Computed values

Calculations on monoclinic molybdenum(IV) telluride with PBE+D3(BJ) yield a formation enthalpy of -0.25 eV/atom. Measurements on it find a formation enthalpy of -84 kJ/mol (powder, 298.15 K, quoted from O'Hare and Hope).
Calculations on ordered Sn₀.₇₅Si₀.₂₅C (space group P4̄3m, No. 215) with GGA-PBEsol (remark: doubtful: it includes the strain energy of another functional's geometry) yield a formation enthalpy of 0.57 eV/atom.
Calculations on Hf3ZrNb4N8 (space group P-6m2) with LDA (remark: doubtful: it includes the strain energy of another functional's geometry) yield a formation enthalpy of -1.78 eV/atom.
With GGA-PBE, we obtain for ordered Ta₀.₅Nb₀.₅Te₄ (space group P422, No. 89) a formation enthalpy of -0.29 eV/atom.
Calculations on Ge₂Si₂C (space group R3m, No. 160) with PBE+D3 (remark: doubtful: it includes the strain energy of another functional's geometry) yield a formation enthalpy of 0.38 eV/atom.
With r²SCAN, we obtain for Ta₃Hf₄TiSi₈ (space group Pmm2, No. 25) (remark: doubtful: it includes the strain energy of another functional's geometry) a formation enthalpy of -0.36 eV/atom.
With LDA, we obtain for As₂SSeBrCl (space group Pm, No. 6) (remark: doubtful: it includes the strain energy of another functional's geometry) a formation enthalpy of -0.49 eV/atom.
Calculations on ordered Sc₀.₈Al₀.₂N (space group Immm, No. 71) with r²SCAN yield a formation enthalpy of -1.99 eV/atom.
With MACE-MPA-0 (machine-learned potential), we obtain for HgSe (mercury(II) selenide) (space group P3₂21, No. 154) a formation enthalpy of -0.18 eV/atom. Measurements on HgSe (F-43m) find a formation enthalpy of -46 kJ/mol (298 K, thermochemical tables).
With MS2, we obtain for zinc-blende CdSe (space group F-43m) (remark: doubtful: it includes the strain energy of another functional's geometry) a formation enthalpy of -0.57 eV/atom. Measurements on CdSe (α (hexagonal), P63mc) find a formation enthalpy of -136 kJ/mol (298 K).
With GGA-PBE, we obtain for cubic boron monoarsenide a formation enthalpy of -0.03 eV/atom.
Calculations on Ni2Cu5 (space group R-3m) with GGA-PBE yield a formation enthalpy of 0.01 eV/atom.
With rev-vdW-DF2, we obtain for a sheet of PtPdSe2S2 (space group Pc) (1 layer) a formation enthalpy of -0.17 eV/atom.
With LDA, we obtain for a sheet of 1T-TiSe2 (space group P-3m1) (1 layer) a formation enthalpy of -1.12 eV/atom.
With GGA-PBEsol, we obtain for GeTiN₂O (space group P2₁, No. 4) a formation enthalpy of -1.26 eV/atom.
With PET-OMat-S (machine-learned potential), we obtain for Ni₆CuInAu₄ (space group Pmm2, No. 25) a formation enthalpy of 0.10 eV/atom.
Calculations on Li₂BaSi (space group Pmmn, No. 59) with MACE-MPA-0 (machine-learned potential) yield a formation enthalpy of -0.28 eV/atom.
Calculations on SrEuSi4 (space group I-4m2) with PET-OMat-S (machine-learned potential) yield a formation enthalpy of -0.44 eV/atom.
Calculations on Ni2PdSb4 (space group C2/m) with PET-OMat-S (machine-learned potential) yield a formation enthalpy of -0.21 eV/atom.
With GGA-PBE, we obtain for ordered Zr₀.₅Ti₀.₅N (space group R3̄m, No. 166) a formation enthalpy of -1.71 eV/atom.
Calculations on CsKS (space group F4̄3m, No. 216) with r²SCAN (remark: doubtful: it includes the strain energy of another functional's geometry) yield a formation enthalpy of -1.19 eV/atom.
With GGA-PBE, we obtain for In₃Al₂GaN₆ (space group C2/m, No. 12) a formation enthalpy of -0.10 eV/atom.
With r²SCAN+D3(BJ)-ATM, we obtain for La₃Sc (space group Imm2, No. 44) (remark: doubtful: it includes the strain energy of another functional's geometry) a formation enthalpy of 0.07 eV/atom.
Calculations on Nb₃Mo₃Al₂C₄ (space group P3̄m1, No. 164) with MACE-MPA-0 (machine-learned potential) yield a formation enthalpy of -0.33 eV/atom.
Calculations on Nb₅Te₂S₂ (space group C2/m, No. 12) with PET-OMat-S (machine-learned potential) yield a formation enthalpy of -0.64 eV/atom.
With SevenNet-l3i5 (machine-learned potential), we obtain for NiMg (space group Pm3̄m, No. 221) a formation enthalpy of -0.15 eV/atom.
With r²SCAN+rVV10, we obtain for IrSi (space group P213) (remark: doubtful: it includes the strain energy of another functional's geometry) a formation enthalpy of -0.61 eV/atom. In experiments on IrSi (Pnma), the formation enthalpy is -134 kJ/mol (298 K).
Calculations on WSn₃S₈ (space group R3̄m, No. 166) with GGA-PBE yield a formation enthalpy of -0.35 eV/atom.
Calculations on ZrSiS (zirconium silicon sulfide) (space group P4/nmm, No. 129) with TPSS (remark: doubtful: it includes the strain energy of another functional's geometry) yield a formation enthalpy of -1.31 eV/atom.
Calculations on orthorhombic OsB2 (space group Pmmn) with GGA-PBE (remark: doubtful: it includes the strain energy of another functional's geometry) yield a formation enthalpy of -0.21 eV/atom.
With GGA-PBE, we obtain for InGa₅P₃As₃ (space group P31m, No. 157) a formation enthalpy of -0.33 eV/atom.
Calculations on Ga3PAsSb (space group P3m1) with LDA (remark: doubtful: it includes the strain energy of another functional's geometry) yield a formation enthalpy of -0.23 eV/atom.